At the HSEsol level, a (010) film of Ag2AlF5 (about 14 Å thick (on the ordered crystal's own axes), with Cl for the outermost F) shows an ionization potential of 8.31 eV.
At the PBEsol level, the zirconium palladium oxide ZrPd2O6 (space group No. 162) shows a C13 of 175.0 GPa, a C33 of 228.1 GPa, a C44 of 127.8 GPa, a Poisson's ratio (Voigt–Reuss–Hill average) of 0.319, a speed of sound (longitudinal, polycrystalline) of 7.082 km s⁻¹ and a polycrystalline transverse sound velocity of 3.653 km s⁻¹.
According to PBEsol, the (110) surface of Fe3Co2Pt4Ni (space group Pmm2) (8.6 Å film) has a magnetic moment per atom of 1.46 μB per atom.
According to r2SCAN-L, In5NP3Sb (space group Cm) has a N(E) within ~0.4 eV of EF of 0.082 states/eV per atom.
According to MACE-MPA-0 (machine-learned potential), WRu2Ir intermetallic (space group No. 63) has a heat of formation of -0.23 eV per atom.
At the MACE-MPA-0 (machine-learned potential) level, NbV2Cr21 intermetallic (space group No. 12) shows a bulk modulus K of 228 GPa.
At the WC level, the (110) surface of VRhSb (space group F-43m) (10.6 Å film) shows a magnetic moment per atom of 0.33 μB per atom.
According to rev-vdW-DF2, a freestanding sheet of Al2Si2P3Br3 (space group No. 157) (3-layer-thick film) (remark: doubtful) has an ionization potential of 6.36 eV.
According to r2SCAN, the (001) facet of Ti5MnPt6 intermetallic (space group No. 71) (slab thickness = 11.8 Å) (remark: doubtful) has a work function of 4.38 eV.
At the HSE06 level, the (100) facet of strontium palladium phosphide SrPdP (space group No. 109) (slab thickness = 8.4 Å) shows a calculated VBM–CBM gap of 0.00 eV.
According to revPBE0, neutral H_i in MgBaAsH (space group No. 129) (32-atom supercell) has a calculated energy gap between occupied and unoccupied states of 1.520 eV, a total spin moment per cell of 0.999 Bohr magnetons and a maximum local spin moment of 0.218 Bohr magnetons.
According to PET-OMAD-S (machine-learned potential), Sc5PdGa4 intermetallic (space group No. 123) has a GH of 36.22 GPa, a Young's modulus (Voigt–Reuss–Hill average) of 95.40 GPa, a C11 of 108.0 GPa, a C12 of 77.03 GPa, a C13 of 77.75 GPa and a C33 of 100.5 GPa.
At the HISS level, the (001) facet of rhodium niobium oxide RhNbO4 (space group No. 13) (slab thickness = 10.2 Å) (remark: doubtful: it includes the strain energy of another functional's geometry) shows a surface formation energy of 1.66 J m-2.
At the PBEsol level, the (010) facet of cesium lithium cadmium oxide CsLiCd3O4 (space group No. 8) (slab thickness = 3.7 Å) shows a surface formation energy of 0.45 J m-2.
At the r2SCAN level, the (0001) facet of iridium palladium arsenide IrPd3As8 (space group No. 148) (slab thickness = 6.9 Å) (remark: doubtful: the cells may differ in a second way, such as a distortion that only some of them made, so their differences needn't come from the stated change) shows a work function of 4.92 eV.
At the PET-OMAD-S (machine-learned potential) level, neutral V_La in lanthanum cobalt silicide La2Co2Si (space group No. 166) (35 atoms per supercell, pure elements as reference) (remark: doubtful: it relaxed to a cell whose proportions differ from the given one's by over 8%) shows a defect formation energy of 2.51 eV.
At the r2SCAN level, Hg_Ga (site 2 of 3) in Al5Ga3As7Sb (space group No. 8) (substitution level 1/6) shows a unit-cell parameter a of 13.57 Å, a length of lattice vector b of 4.025 Å, a lattice constant c of 14.19 Å, a ⟨dNN⟩ (dopant site, 4-fold coordination) of 2.616 Å and a lattice volume change on a per-atom basis of 1.179 %.
At the OFR2 level, K2NaUCl6 (space group Fm-3m) shows a volume of 30.2 A^3/atom.
According to PBEsol+SOC, the (111) facet of tantalum cobalt boride Ta2Co6B (space group No. 225) (slab thickness = 4.2 Å) has a surface formation energy of 2.80 J m-2.
At the vdW-DF2 level, Ga2TeS (space group No. 8) shows a volume of 30.5 A^3/atom.
At the HSE06 level, a freestanding sheet of PtSnS2Se2 (remark: doubtful) shows an ionization potential of 6.01 eV.
According to HSE06, the (100) facet of copper iron tin sulfide Cu2FeSnS4 (space group No. 121) (slab thickness = 8.1 Å) (remark: not the ground state; doubtful) has an E_vac − E_CBM of 5.57 eV.
At the r2SCAN level, the (100) facet of FeCuAl intermetallic (space group No. 129) (slab thickness = 4.4 Å) shows a surface formation energy of 2.07 J m-2.
At the LDA level, neutral V_Mg in CsRbMgSn intermetallic (space group No. 38) (32 atoms per supercell, pure elements as reference) (remark: doubtful: it includes the strain energy of another functional's geometry) shows a defect formation energy of 1.58 eV.
At the HSE06 level, TiVCN (space group No. 160) shows a N(E) within ~0.4 eV of EF of 0.379 states/eV per atom.
According to r2SCAN, the calcium lutetium oxide CaLu2O4 (space group No. 63) has a volume of 13.4 A^3/atom. When CaLu2O4 (Pnma) is measured, the volume is 13.29 Å³/atom (diffraction).
At the HSE06 level, Ga_Ti in potassium silver titanium sulfide K2Ag2TiS4 (space group No. 21) (substitution level 1/4) shows a calculated max. energy gap near EF of 2.586 eV and a calculated energy gap between occupied and unoccupied states of 0.000 eV.
At the PBEsol level, the lanthanum bismuth indium oxide LaBiIn2O6 (space group No. 31) shows an electron effective mass of 1.00 m_e.
At the HLE16 level, the (010) facet of CdPb3SSe3 (space group No. 8) (slab thickness = 8.4 Å) shows an E_vac − E_CBM of 3.64 eV.
At the PBEsol+U level, Cu substituting for Zn in MgZnO2 (space group P4/nmm) (1 in 8) shows a total spin moment per cell of 0.999 Bohr magnetons and a maximum local spin moment of 0.685 Bohr magnetons.
According to PBEsol, the magnesium scandium oxide MgSc2O (space group No. 160) has a bulk modulus K of 81 GPa.
At the PET-OMat-S (machine-learned potential) level, Pd5Sn intermetallic (space group No. 12) shows a heat of formation of -0.37 eV per atom.